First-principles data

* rutile SnO2 (No. 136): HSE06+D3 static dielectric constant ε0 11; vs experiment: static permittivity 14 (cassiterite, natural mineral grains)
* hcp Dy: LAK longitudinal sound speed cl 3.25 km s⁻¹, transverse sound velocity 1.96 km s⁻¹, TD 198 K; vs experiment: longitudinal speed of sound 2.96 km/s (298 K), transverse speed of sound 1.7 km/s, Debye temperature 158 K (hcp, calorimetric)
* Sr2SnSe5 (No. 18): r2SCAN+rVV10, corrected for spin-orbit coupling theoretical minimum direct band gap 1.34 eV
* LiNO3 (No. 167): r2SCAN+rVV10 volume 9 Å³/atom
* Bi3FeMo2O12 (No. 15): PBE+D3 (remark: D3 may have made this false) high-frequency dielectric constant 6.34
* senarmontite (Sb2O3): hybrid DFT (HSE06) theoretical minimum direct band gap 4.65 eV; vs experiment: Sb2O3 (orthorhombic, Pccn): optical gap 3.3 eV
* Cs2Ag2TiS4 (No. 132): PBE+D3 volume 27 Å³/atom; vs experiment: volume 27.35 Å³/atom (153 K, diffraction)
* zircon-type HoVO4: vdW-DF2 shear modulus (isotropic average) 50.6 GPa, orientation-averaged Young's modulus 134 GPa, ν (polycrystalline) 0.325, second-order elastic constant C11 236 GPa, second-order elastic constant C12 44.4 GPa, second-order elastic constant C13 79.9 GPa; vs experiment: C11 246.4 GPa
* W5Si3-type Cr5Si3: LAK lattice parameter a 9.346 Å, c 4.719 Å; vs experiment: a = 9.16, c = 4.64 Å (tetragonal)
* Ba2EuSbO6 (Fm-3m): PBE+D3 Eu spin moment 5.92 μB
* GaF3 (No. 167): HSE06+D3 ΔHf -2.8 eV/atom; vs experiment: formation enthalpy -3.0134 eV/atom (298 K)
* cubic Laves phase GdFe2: hybrid DFT (HSE06) lattice parameter a 7.541 Å; vs experiment: a = 7.4 Å (X-ray diffraction)
* Ba2CuTeO6 (No. 12): optB88-vdW ΔHf -2.0 eV/atom
* LuNiSi3 (No. 65): AM05 longitudinal sound speed cl 6.16 km s⁻¹, transverse sound velocity 3.66 km s⁻¹, TD 485 K
* LiClO4 (No. 62): HSE06+D3 lattice parameter a 8.601 Å, lattice parameter b 6.733 Å, c 4.787 Å; vs experiment: a = 8.645, b = 6.851, c = 4.825 Å (173 K, diffraction, on the paper's own axes)
* PbVO2(SeO3)F (Pbca): DFT (r2SCAN) cohesive energy per atom 4.64 eV/atom
* half-Heusler HfPtSn: r2SCAN+rVV10 ΔHf -1.1 eV/atom
* Zn2MoO4(SeO3) (No. 4): BEEF-vdW ΔHf -1.5 eV/atom
* ThOSe (No. 129), on the r2SCAN structure: r2SCANh theoretical bandgap energy 1.8 eV; vs experiment: band gap 1.65 eV (single crystal, single-crystal optical absorption)
* kesterite Cu2ZnGeS4, on the r2SCAN structure: LAK theoretical bandgap energy 1.3 eV; vs experiment: band gap 2.11 eV (10 K, optical transmission)
* cubic SrTiO3 (Pm-3m): HSEsol ΔHf -3.4 eV/atom; vs experiment: formation enthalpy -1671 kJ/mol (298 K, Kubaschewski's thermochemical tables)
* Eu3Fe5O12 (No. 230): PBE+D3 second-order elastic constant C33 208 GPa, second-order elastic constant C44 56.0 GPa, second-order elastic constant C66 56.0 GPa; vs experiment: C44 76.2 GPa (garnet, single crystal, 300 K)
* InI (No. 63): AM05 lattice parameter a 4.789 Å, lattice parameter b 12.615 Å, c 4.773 Å; vs experiment: a = 4.75, b = 12.76, c = 4.91 Å (diffraction, on the paper's own axes)
* In4Te3 (No. 58): vdW-DF2 volume 39 Å³/atom; vs experiment: volume 31.62 Å³/atom (diffraction)
* rutile MnF2 (P42/mnm): vdW-DF3-opt2 (remark: without LO-TO splitting) highest Γ-point phonon frequency 453 cm⁻¹; vs experiment: highest zone-centre phonon 476 cm⁻¹ (rutile, single crystal, 298 K, B2g, highest Raman-active mode; infrared modes not listed, Raman scattering)
* B2 ScPt: BEEF-vdW ΔHf -1.2 eV/atom; vs experiment: formation enthalpy -209.6 kJ/mol
* PbVO3Cl (No. 62): MS2 theoretical minimum direct band gap 2.46 eV; vs experiment: band gap 2.25 eV (powder, diffuse reflectance)
* chalcopyrite LiGaTe2, on the r2SCAN+rVV10 structure: DD-r2SCANH with spin-orbit coupling theoretical bandgap energy 2.6 eV; vs experiment: band gap 2.31 eV (chalcopyrite)
* xenotime ErPO4: DFT-PBE (remark: 4f levels left out) theoretical bandgap energy 5.9 eV
* Ba4Au3Ge20 (Pm-3n): r2SCAN+D3 volume 23 Å³/atom; vs experiment: volume 23.32 Å³/atom (diffraction)
* C (No. 227): HSE06+D3 static dielectric constant ε0 6; vs experiment: static permittivity 5.7 (diamond, CVD)
* tetragonal BiOCl (No. 129): vdW-DF-cx lattice parameter a 3.894 Å, c 7.317 Å; vs experiment: a = 3.887, c = 7.354 Å (bismoclite)